First-principles data

MACE-MPA-0 (machine-learned potential) gives monoclinic LaYTaNbO8 (space group C2) an enthalpy of formation of -3.34 eV atom⁻¹.
r²SCAN+D3(BJ) predicts that CdSnS2 (space group R3m) has an enthalpy of formation of -0.45 eV atom⁻¹.
PBE predicts that Li2TaNbO6 (space group R3) has an enthalpy of formation of -2.64 eV atom⁻¹.
PET-OMat-S (machine-learned potential) gives alpha-ZnP2 an enthalpy of formation of -0.25 eV atom⁻¹. Measurements on it find a formation enthalpy of -101.7 kJ/mol, or -0.3513 eV/atom (tetragonal, 298 K).
PET-MAD-S 1.6 (machine-learned potential) predicts that rhombohedral Hf2Ti2CN3 (space group R-3m) has an enthalpy of formation of -1.74 eV atom⁻¹.
r2SCAN gives Sn3SbAs2 (space group Immm) (remark: doubtful: it includes the strain energy of another functional's geometry) an enthalpy of formation of 0.00 eV atom⁻¹.
PBEsol gives Mg2ZnO3 (space group I4/mmm) an enthalpy of formation of -2.30 eV atom⁻¹.
SevenNet-0 (machine-learned potential) predicts that HfZrMo3W (space group R3m) has an enthalpy of formation of -0.26 eV atom⁻¹.
PBE predicts that hexagonal FeSi (space group P6_3/mmc) has an enthalpy of formation of -0.32 eV atom⁻¹. Experimentally, FeSi (P213) has a formation enthalpy of -80.39 kJ/mol, or -0.4166 eV/atom (298 K, calorimetry by Körber and Oelsen).
r2SCAN predicts that cubic NaTi2O4 (space group Fd-3m) (remark: doubtful: it includes the strain energy of another functional's geometry) has an enthalpy of formation of -3.04 eV atom⁻¹.
PET-MAD-S 1.6 (machine-learned potential) gives monoclinic ZrTiGeSi3 (space group C2) an enthalpy of formation of -0.46 eV atom⁻¹.
PBE gives ScInGe2O7 (space group C2) an enthalpy of formation of -2.08 eV atom⁻¹.
PBE+D3 gives GaAl3As4 (space group R3m) (remark: doubtful: it includes the strain energy of another functional's geometry) an enthalpy of formation of -0.46 eV atom⁻¹.
PBEsol gives tetragonal Co3Ni3Sb2 (space group P4mm) an enthalpy of formation of -0.09 eV atom⁻¹.
PET-OMAD-S (machine-learned potential) gives hexagonal Cs2Zn2Cl3Br3 (space group P-6m2) an enthalpy of formation of -1.46 eV atom⁻¹.
r2SCAN gives a 2D sheet of trigonal Ga2TeSe (space group P3m1) (1 monolayer) (remark: doubtful: it includes the strain energy of another functional's geometry) an enthalpy of formation of -0.53 eV atom⁻¹.
r2SCAN predicts that hexagonal TaVN2 (space group P-6) has an enthalpy of formation of -1.30 eV atom⁻¹.
LDA gives tetradymite-type Sb2SeTe2 (space group R-3m) (remark: doubtful: it includes the strain energy of another functional's geometry) an enthalpy of formation of -0.18 eV atom⁻¹.
PBEsol+D3 predicts that monoclinic CdHgZn2S4 (space group Pm) (remark: doubtful: it includes the strain energy of another functional's geometry) has an enthalpy of formation of -0.65 eV atom⁻¹.
PBEsol predicts that orthorhombic Ti2CN (space group Pmmn) has an enthalpy of formation of -1.47 eV atom⁻¹.
PET-OMAD-S+D3(BJ) (machine-learned potential) gives orthorhombic AlB2N3 (space group Imm2) an enthalpy of formation of -1.26 eV atom⁻¹.
MACE-MPA-0+D3(BJ) (machine-learned potential) predicts that TiSn2S4Se2 (space group Cm) has an enthalpy of formation of -0.75 eV atom⁻¹.
PW91 gives monoclinic KScHfSnO6 (space group Pm) an enthalpy of formation of -2.56 eV atom⁻¹.
MACE-MPA-0 (machine-learned potential) predicts that orthorhombic NiGe (space group Pnma) has an enthalpy of formation of -0.31 eV atom⁻¹.
PBE predicts that alpha-Pt2Si has an enthalpy of formation of -0.72 eV atom⁻¹. Experiment gives it a formation enthalpy of -0.73719 eV/atom.
rSCAN gives WMoS2Te2 (space group P-6m2) (remark: doubtful: it includes the strain energy of another functional's geometry) an enthalpy of formation of -0.47 eV atom⁻¹.
SevenNet-0 (machine-learned potential) predicts that orthorhombic Y3AlO6 (space group Cmc2_1) has an enthalpy of formation of -3.46 eV atom⁻¹.
PBE predicts that EuGe2-type CaSi2 has an enthalpy of formation of -0.37 eV atom⁻¹. Experimentally, CaSi2 (C12, R-3m) has a formation enthalpy of -151 kJ/mol (298 K).
PBE gives NiSn4 (space group Ccce) (remark: doubtful: it includes the strain energy of another functional's geometry) an enthalpy of formation of -0.08 eV atom⁻¹.
r2SCAN gives rhombohedral MgSnSTe (space group R3m) (remark: doubtful: it includes the strain energy of another functional's geometry) an enthalpy of formation of -0.73 eV atom⁻¹.
PBEsol gives Si2CGe (space group Pmn21) an enthalpy of formation of 0.24 eV atom⁻¹.
SevenNet-0 (machine-learned potential) gives monoclinic CdMgZn3O5 (space group Cm) an enthalpy of formation of -1.61 eV atom⁻¹.